First-principles data

We ran LAK on Na2SiMoO6 (R-3) and found that its calculated band gap Eg is 1.96 eV. When VWSb2 (P-3m1) is calculated with RPBE, the DOS at the Fermi level is 0.793 states/eV per atom, the spin polarisation of the electronic states near the Fermi level is -29.45 % and the max. atomic spin moment ms is 1.622 μ_B. Experiment gives NiO (R-3m) a bulk modulus of 170.99 GPa (trigonal, single crystal, 296 K, isothermal, Hill average, ultrasonic pulse). We ran r2SCAN on nickel monoxide (NiO) (R-3m) and found that its bulk modulus B0 is 219 GPa. When TiMoCN (P3m1) (+1% uniaxial strain along [1-100], other dimensions held) is calculated with AM05, the calculated band gap Eg is 0.00 eV. We ran PBEsol on ordered Ga1.5Al0.5O3 (Cm) (remark: doubtful: it includes the strain energy of another functional's geometry) and found that its ΔEf is -2.16 eV atom⁻¹. We ran PBEsol on an atomically thin sheet of LaNbSe6 and found that its ⟨dNN⟩ is 2.611 Å, its thickness d from the bottommost to the topmost atom is 7.193 Å, its lattice parameter a is 3.661 Å, its b-axis lattice constant is 5.259 Å and its ⟨d⟩ from the La site to its 8 NNs is 3.017 Å. We ran mBJ on LaBiGa2O6 (P4/mmm) (at 3 GPa) (remark: doubtful) and found that its hole effective mass (harmonic mean over directions) is 1.380 m0. We ran PET-MAD-S 1.6 (machine-learned potential) on ScSbGe2Te2 (P4mm) (under biaxial strain of -0.5% in the (001) plane) and found that its E_strain is 0.285 meV atom⁻¹ and its average in-plane stress (tensile positive) is -0.380 GPa. When ZnGeN2 (Pna21) is measured, the volume is 11.40 Å³/atom (diffraction). When zinc germanium dinitride (ZnGeN2) (P3m1) is calculated with PET-OMAD-S (machine-learned potential), the mean atomic volume is 11.5 Å³/atom. We ran r2SCAN on Al4P3As (Cm) (-2.4% uniaxial strain along [010]) and found that its lattice parameter a is 12.98 Å, its b-axis lattice constant is 3.812 Å, its lattice parameter c is 6.814 Å, its crystallographic density Dx is 2.754 g/cc, its ⟨dNN⟩ is 2.368 Å and its shortest bond length from As to its first coordination sphere is 2.413 Å. We ran MACE-MPA-0 (machine-learned potential) on cubic CsPbF3 (Pm-3m) (+2% biaxial strain in the (001) plane, other dimensions held) (remark: without LO-TO splitting) and found that its ω_max(Γ) is 123 1/cm. We ran GFN1-xTB (tight binding) on AlB3P4 (Pmm2) (at 1.5 GPa) and found that its wavenumber of the lowest-lying optical phonon at the Brillouin zone centre (negative if imaginary) is -309.1 1/cm. We ran PBEsol on palmierite-type strontium orthovanadate ([0001] axis strained uniaxially by +1.2%) and found that its E_strain is 0.914 meV atom⁻¹ and its axial stress under uniaxial loading (tensile positive) is 1.867 GPa. When Ti2NbMoS8 (C2/m) (under biaxial strain of -1% in the (100) plane) is calculated with CHGNet 0.3.0 (machine-learned potential), the E_strain is 0.868 meV atom⁻¹ and the average in-plane stress (tensile positive) is -0.761 GPa. We ran MACE-MPA-0 (machine-learned potential) on Mn2AlC2 (Cmmm) (remark: doubtful: it relaxed to a cell whose proportions differ from the given one's by over 8%) and found that its mean atomic volume is 8.6 Å³/atom. When InAu2Sb3 (P3m1) is calculated with PBEsol, the electronic DOS in a window of about ±0.2 eV centered on the Fermi energy is 0.563 states/eV per atom. When ordered Sc0.75In0.25N (I4/mmm) is calculated with PBEsol (remark: without LO-TO splitting), the ω_max(Γ) is 523 1/cm. In experiments on unstrained Ni0.5Pt0.5 (alloy, Fm-3m), the ordered moment is 0.28 μB (for Ni, magnetic diffuse neutron scattering). We ran AM05 on NiPt (R-3m) (under +4.5% shear between [0001] and [11-20]) and found that its electronic DOS in a window of about ±0.2 eV centered on the Fermi energy is 1.542 states/eV per atom, its average Fermi velocity is 3.248 10⁵ m/s, its spin polarisation of the electronic states near the Fermi level is -62.28 %, its max. atomic spin moment ms is 0.744 μ_B, its E_strain is 7.930 meV atom⁻¹ and its tangential stress is 4.339 GPa. When Sn4SSeTe2 (Pm) is calculated with HSE03, the calculated band gap Eg is 0.89 eV. When an atomically thin sheet of ordered Sn0.5Ge0.5Sc2Te4 is calculated with PBE, the ⟨dNN⟩ is 2.871 Å, the thickness d from the bottommost to the topmost atom is 11.46 Å, the lattice parameter a is 4.139 Å, the b-axis lattice constant is 7.167 Å and the ⟨d⟩ from the Sc site to its 6 NNs is 2.955 Å. We ran r2SCAN on Ti3Co3Ge2Si (P-6) ([1-100] axis strained uniaxially by +3.6%) and found that its average lateral strain is -1.022 %. We ran PET-OMat-S (machine-learned potential) on Ge7C (P3m1) and found that its bulk modulus B0 is 66 GPa. Measurements on unstrained GaN (2H, P63mc) find a band gap of 3.4 eV. When wurtzite gallium(III) nitride (P63mc) (under biaxial strain of +1% in the (0001) plane) is calculated with HSE06@PBE, the calculated smallest direct gap is 2.797 eV. In experiments on unstrained SiO2 (α-tridymite, triclinic (pseudo-orthorhombic), P1), the density is 2.281 g/cm³. We ran PBEsol on silicon dioxide (SiO2) (P1) (under biaxial strain of -3.6% in the (001) plane) and found that its lattice parameter a is 4.761 Å, its b-axis lattice constant is 6.857 Å, its lattice parameter c is 7.286 Å, its crystallographic density Dx is 2.027 g/cc, its ⟨dNN⟩ is 1.618 Å and its shortest bond length from Si to its first coordination sphere is 1.606 Å. We ran LDA on GeBi2Se2Te2 (R3m) and found that its mean atomic volume is 28.3 Å³/atom. When a sheet of SnO is calculated with r2SCAN, the ionization potential (IP) is 5.78 eV. When La3Ti2N3O4 (I-4m2) (under biaxial strain of -4.5% in the (001) plane) is calculated with PBE, the mean atomic volume is 13.0 Å³/atom. When Sr3HfF10 (Pmmm) is calculated with PBEsol (remark: doubtful: it includes the strain energy of another functional's geometry), the ΔEf is -3.82 eV atom⁻¹. We ran LDA+SOC on an atomically thin sheet of TaWTe4 (biaxial strain ε∥ = +1%) and found that its electronic DOS in a window of about ±0.2 eV centered on the Fermi energy is 0.639 states/eV per atom. When LuInAl2As4 (P4/mmm) is calculated with CHGNet 0.3.0 (machine-learned potential), the mean atomic volume is 21.6 Å³/atom. We ran PBEsol on LiNbO3-type magnesium metastannate and found that its lattice parameter a is 5.255 Å, its lattice parameter c is 14.04 Å, its crystallographic density Dx is 5.666 g/cc, its ⟨dNN⟩ is 2.040 Å, its shortest bond length from O to its first coordination sphere is 2.039 Å and its maximum first-shell bond length around oxygen is 2.175 Å. When lanthanum scandium oxide (LaScO3) (R-3c) is calculated with MS2, the electron band mass is 1.16 m0.